When rhombohedral Ti3NbC4 in R-3m, #166 is calculated with MACE-MPA-0 (machine-learned potential), the shear modulus (Hill average) is 196.9 GPa, the Young's modulus (Hill average) is 478.6 GPa, the elastic constant C11 is 530.5 GPa, the elastic constant C12 is 143.5 GPa, the elastic constant C13 is 166.6 GPa and the elastic constant C33 is 510.3 GPa. Experimentally, Ti0.75Nb0.25C (alloy, Fm-3m) has a Young's modulus of 497 GPa (nanoindentation).
When cubic perovskite CsSnCl3 is calculated with GGA-PBEsol, the shear modulus (Hill average) is 10.46 GPa, the Young's modulus (Hill average) is 27.69 GPa, the elastic constant C11 is 59.23 GPa, the elastic constant C12 is 9.61 GPa and the elastic constant C44 is 5.34 GPa.
We ran PET-MAD-S 1.6 (machine-learned potential) on Nb2F in Fmmm and found that its shear modulus (Hill average) is 65.26 GPa, its Young's modulus (Hill average) is 171.7 GPa, its Poisson's ratio (Hill average) is 0.315, its longitudinal speed of sound in a polycrystal is 5.830 km/s, its transverse speed of sound in a polycrystal is 3.028 km/s and its elastic Debye temperature is 401.0 K.
We ran GGA-PBE on tetragonal Sr2TiSnO6 in P4/mmm, #123 and found that its shear modulus (Hill average) is 95.77 GPa, its Young's modulus (Hill average) is 238.2 GPa, its elastic constant C11 is 288.5 GPa, its elastic constant C12 is 86.50 GPa and its elastic constant C13 is 87.44 GPa.
We ran PET-MAD-S 1.6 (machine-learned potential) on monoclinic Nb3WO8 in P2/m, #10 and found that its shear modulus (Hill average) is 79.12 GPa, its Young's modulus (Hill average) is 212.2 GPa, its Poisson's ratio (Hill average) is 0.341, its longitudinal speed of sound in a polycrystal is 6.814 km/s, its transverse speed of sound in a polycrystal is 3.348 km/s and its elastic Debye temperature is 494.8 K.
We ran MACE-MPA-0 (machine-learned potential) on orthorhombic TiTa2NbO8 in Cmmm, #65 and found that its shear modulus (Hill average) is 82.29 GPa, its Young's modulus (Hill average) is 220.9 GPa, its Poisson's ratio (Hill average) is 0.342, its longitudinal speed of sound in a polycrystal is 6.803 km/s, its transverse speed of sound in a polycrystal is 3.331 km/s and its elastic Debye temperature is 489.7 K.
We ran rigid-ion Morse (force field) on TiSiO4 in P2 and found that its shear modulus (Hill average) is 23.57 GPa and its Young's modulus (Hill average) is 49.52 GPa.
We ran MACE-MPA-0 (machine-learned potential) on tetragonal NbNO5 in P4/nmm, #129 and found that its shear modulus (Hill average) is 50.21 GPa, its Young's modulus (Hill average) is 132.3 GPa, its elastic constant C11 is 293.4 GPa, its elastic constant C12 is 126.2 GPa, its elastic constant C13 is 48.40 GPa and its elastic constant C33 is 150.2 GPa.
When orthorhombic Fe3Co4Mn5 in Pmmm, #47 is calculated with MACE-MPA-0 (machine-learned potential), the shear modulus (Hill average) is 85.12 GPa, the Young's modulus (Hill average) is 203.2 GPa, the Poisson's ratio (Hill average) is 0.194, the longitudinal speed of sound in a polycrystal is 5.118 km/s, the transverse speed of sound in a polycrystal is 3.155 km/s and the elastic Debye temperature is 466.4 K.
We ran GGA-PBE on HgBe3S3Se in P3m1 and found that its shear modulus (Hill average) is 33.90 GPa, its Young's modulus (Hill average) is 87.98 GPa, its elastic constant C11 is 118.1 GPa, its elastic constant C12 is 43.22 GPa and its elastic constant C13 is 39.29 GPa.
We ran LDA on rhombohedral Sb2SeTe2 in R3m, #160 and found that its shear modulus (Hill average) is 28.70 GPa, its Young's modulus (Hill average) is 71.49 GPa, its elastic constant C11 is 91.76 GPa, its elastic constant C12 is 25.96 GPa and its elastic constant C13 is 32.47 GPa.
When rocksalt SnSe in Fm-3m, #225 is calculated with RPBE (remark: doubtful), the shear modulus (Hill average) is 27.65 GPa, the Young's modulus (Hill average) is 68.66 GPa, the elastic constant C44 is 18.33 GPa, the Poisson's ratio (Hill average) is 0.242, the longitudinal speed of sound in a polycrystal is 3.770 km/s and the transverse speed of sound in a polycrystal is 2.200 km/s. In experiments on SnSe (Pnma), the shear modulus is 9.7 GPa (ultrasonic pulse echo), the Poisson's ratio is 0.37 (ultrasonic pulse echo) and the transverse speed of sound is 1250 m/s, or 1.25 km/s (ultrasonic pulse echo). In experiments on SnSe (α, Pnma), the Young's modulus is 39 GPa and the longitudinal speed of sound is 2717 m/s.
When monoclinic In3Al3PSb5 in Pm, #6 is calculated with PET-OMAD-S (machine-learned potential), the shear modulus (Hill average) is 22.02 GPa and the Young's modulus (Hill average) is 57.40 GPa.
We ran MEAM (force field) on tetragonal Mn3Co3Ni4 in P4mm, #99 and found that its shear modulus (Hill average) is 70.73 GPa, its Young's modulus (Hill average) is 187.3 GPa, its elastic constant C11 is 293.1 GPa, its elastic constant C12 is 97.16 GPa, its elastic constant C13 is 144.4 GPa and its elastic constant C33 is 243.1 GPa.
We ran SevenNet-l3i5 (machine-learned potential) on rhombohedral LiInTe2 in R-3m, #166 and found that its shear modulus (Hill average) is 12.78 GPa, its Young's modulus (Hill average) is 33.74 GPa, its elastic constant C11 is 52.27 GPa, its elastic constant C12 is 23.92 GPa, its elastic constant C13 is 20.77 GPa and its elastic constant C33 is 46.85 GPa.
We ran PET-OMAD-S (machine-learned potential) on rhombohedral YSc3Sb4 in R-3m, #166 and found that its shear modulus (Hill average) is 36.50 GPa, its Young's modulus (Hill average) is 92.59 GPa, its elastic constant C11 is 113.4 GPa, its elastic constant C12 is 35.95 GPa, its elastic constant C13 is 50.79 GPa and its elastic constant C33 is 97.63 GPa.
When monoclinic ordered Hf0.5Ti0.5N in C2/m, #12 is calculated with SevenNet-l3i5 (machine-learned potential), the shear modulus (Hill average) is 129.8 GPa, the Young's modulus (Hill average) is 336.5 GPa, the Poisson's ratio (Hill average) is 0.296, the longitudinal speed of sound in a polycrystal is 6.765 km/s, the transverse speed of sound in a polycrystal is 3.643 km/s and the elastic Debye temperature is 547.9 K.
We ran PET-OMat-S (machine-learned potential) on monoclinic ordered Sn1.5Ge0.5C in Pm, #6 and found that its shear modulus (Hill average) is 46.24 GPa and its Young's modulus (Hill average) is 115.6 GPa.
We ran PET-MAD-S 1.6 (machine-learned potential) on Ga5InP6 in P3m1 and found that its shear modulus (Hill average) is 45.31 GPa, its Young's modulus (Hill average) is 113.2 GPa, its elastic constant C11 is 142.7 GPa, its elastic constant C12 is 45.18 GPa, its elastic constant C13 is 35.67 GPa and its elastic constant C33 is 160.0 GPa.
We ran GFN1-xTB (tight binding) on hexagonal SnMo3S8 in P-6m2, #187 (remark: doubtful: it relaxed to a cell whose proportions differ from the given one's by over 8%) and found that its shear modulus (Hill average) is 20.11 GPa, its Young's modulus (Hill average) is 54.53 GPa, its elastic constant C11 is 163.6 GPa, its elastic constant C12 is 46.88 GPa and its elastic constant C13 is 18.01 GPa.
When MgO in Fm-3m is calculated with rigid-ion Morse (force field), the shear modulus (Hill average) is 101.0 GPa, the Young's modulus (Hill average) is 252.5 GPa, the elastic constant C11 is 295.4 GPa, the elastic constant C12 is 105.1 GPa and the elastic constant C44 is 105.1 GPa. When it is measured, the shear modulus is 131 GPa (periclase, 298 K, isotropic aggregate (VRH)), the Young's modulus is 320 GPa (cubic), the C11 is 297 GPa (single crystal), the C12 is 99.6 GPa (rocksalt (cubic periclase), single crystal, 300 K, Brillouin light scattering) and the C44 is 155 GPa.
When cristobalite-type GeO2 in P4_12_12, #92 is calculated with PET-OMat-S+D3(BJ) (machine-learned potential), the shear modulus (Hill average) is 22.49 GPa, the Young's modulus (Hill average) is 50.74 GPa, the elastic constant C11 is 48.16 GPa, the elastic constant C12 is 7.60 GPa, the elastic constant C13 is 13.62 GPa and the elastic constant C33 is 38.95 GPa. Experiment gives GeO2 (amorphous, vitreous) a shear modulus of 18.1 GPa (298 K) and a Young's modulus of 45 GPa (77 K).
When cubic Co in Fm-3m, #225 is calculated with MACE-MPA-0 (machine-learned potential), the shear modulus (Hill average) is 105.5 GPa, the Young's modulus (Hill average) is 270.4 GPa, the elastic constant C11 is 292.7 GPa, the elastic constant C12 is 162.9 GPa, the elastic constant C44 is 146.1 GPa and the Poisson's ratio (Hill average) is 0.281. Experiment gives Co (Fm-3m) a Young's modulus of 199.7 GPa (β (fcc), 298 K), a C11 of 225 GPa (298 K), a C12 of 160 GPa (298 K), a C44 of 92 GPa (298 K) and a Poisson's ratio of 0.337 (β (fcc), 298 K). Experiment gives Co (P63/mmc) a shear modulus of 77.47 GPa (polycrystal, averaged literature data, extrapolated to 0 K with empirical linear temperature law).
We ran PET-OMAD-S (machine-learned potential) on Ta3Zr2C3Si2 in R3m and found that its shear modulus (Hill average) is 62.15 GPa, its Young's modulus (Hill average) is 167.5 GPa, its elastic constant C11 is 286.3 GPa, its elastic constant C12 is 114.9 GPa, its elastic constant C13 is 141.5 GPa and its elastic constant C33 is 284.0 GPa.
When hexagonal close-packed Mg is calculated with MEAM (force field), the shear modulus (Hill average) is 18.91 GPa, the Young's modulus (Hill average) is 48.46 GPa, the energy relative to the R-3m structure is -2.79 meV/atom, the Poisson's ratio (Hill average) is 0.282, the longitudinal speed of sound in a polycrystal is 5.976 km/s and the transverse speed of sound in a polycrystal is 3.295 km/s. Measurements on it find a shear modulus of 17.3 GPa (single crystal, Hill average of measured single-crystal constants), a Young's modulus of 45 GPa (hexagonal), a Poisson's ratio of 0.291 (293 K, isotropic aggregate), a longitudinal speed of sound of 5790 m/s (ultrasonic) and a transverse speed of sound of 3.05 km/s (drawn, annealed).
When monoclinic TiSiC2 in Pm, #6 is calculated with PET-OMat-S (machine-learned potential), the shear modulus (Hill average) is 65.59 GPa, the Young's modulus (Hill average) is 175.0 GPa, the Poisson's ratio (Hill average) is 0.334, the longitudinal speed of sound in a polycrystal is 8.681 km/s, the transverse speed of sound in a polycrystal is 4.334 km/s and the elastic Debye temperature is 634.4 K.
We ran PBE+D3 on 4H-SiC (P63mc before relaxation) and found that its shear modulus (Hill average) is 189.2 GPa, its Young's modulus (Hill average) is 440.2 GPa, its elastic constant C11 is 497.5 GPa, its elastic constant C12 is 107.6 GPa and its elastic constant C13 is 52.69 GPa. When it is measured, the Young's modulus is 453 GPa (4-layer polytype, ceramic, mixed 4H/6H, powder with 1.69 wt% O, 3.20 g/cm3), the C11 is 507 GPa (4H, single crystal, Brillouin scattering), the C12 is 95 GPa (hexagonal (4H, 6H), single crystal, one value given for both 4H and 6H) and the C13 is 52 GPa (4H, 300 K). When SiC (alpha, P63mc) is measured, the shear modulus is 180 GPa (ceramic, 298 K, sintered, nearly fully dense, B and C sintering aids).
When tetragonal PbCaNb2O6 in P4/mmm, #123 is calculated with MACE-MPA-0 (machine-learned potential), the shear modulus (Hill average) is 50.70 GPa, the Young's modulus (Hill average) is 138.4 GPa, the elastic constant C11 is 306.6 GPa, the elastic constant C12 is 115.3 GPa, the elastic constant C13 is 101.9 GPa and the elastic constant C33 is 293.4 GPa.
We ran GFN1-xTB (tight binding) on tetragonal Ge3C in P-4m2, #115 and found that its shear modulus (Hill average) is 46.55 GPa, its Young's modulus (Hill average) is 120.1 GPa, its elastic constant C11 is 162.6 GPa, its elastic constant C12 is 57.94 GPa, its elastic constant C13 is 66.90 GPa and its elastic constant C33 is 151.9 GPa.
We ran PET-OMat-S (machine-learned potential) on monoclinic Ni3Cd3S4 in Pm, #6 and found that its shear modulus (Hill average) is 14.84 GPa, its Young's modulus (Hill average) is 40.62 GPa, its Poisson's ratio (Hill average) is 0.368, its longitudinal speed of sound in a polycrystal is 3.687 km/s, its transverse speed of sound in a polycrystal is 1.683 km/s and its elastic Debye temperature is 206.9 K.
We ran MACE-MPA-0 (machine-learned potential) on rhombohedral TaWCo3Cu in R3m, #160 and found that its shear modulus (Hill average) is 77.40 GPa, its Young's modulus (Hill average) is 208.8 GPa, its elastic constant C11 is 356.3 GPa, its elastic constant C12 is 197.7 GPa, its elastic constant C13 is 163.7 GPa and its elastic constant C33 is 316.5 GPa.
We ran SevenNet-0 (machine-learned potential) on orthorhombic Pb2SnTiO6 in Amm2, #38 and found that its shear modulus (Hill average) is 26.22 GPa and its Young's modulus (Hill average) is 72.51 GPa.